First-principles data

Cs2PbSnI6 (cesium lead tin iodide) (#83); PBE0@PBE; theoretical energy band gap: 1.93 eV; vs experiment: CsPb0.5Sn0.5I3 (alloy, Pnma): band gap = 1.34 eV (film, optical absorption)
LaScO3 (C2/m), at 12 GPa; DFT-PBE; theoretical energy band gap: 3.69 eV; vs experiment: LaScO3 (Pnma) at ambient pressure: band gap = 6.0 eV (onset of optical conductivity)
ordered Sn0.5Ge0.5O2 (#65); TPSS; theoretical energy band gap: 0.88 eV
Sr2VReS6 (strontium vanadium rhenium sulfide) (#225); AM05; theoretical energy band gap: 0.00 eV
ZrGeN2 (R-3m); DFT (LDA); theoretical energy band gap: 0.00 eV
Sc2AlN3 (P-3m1), -1.2% uniaxial strain along [0001]; hybrid DFT (HSE06); theoretical energy band gap: 1.41 eV
Ge2N2O (#36), uniaxially strained by +1.2% along [001]; DFT-PBEsol; theoretical energy band gap: 2.51 eV
intermetallic Ti2Ta2Co5Ni (#99), uniaxially strained by +1% along [001]; DFT-PBEsol; theoretical energy band gap: 0.00 eV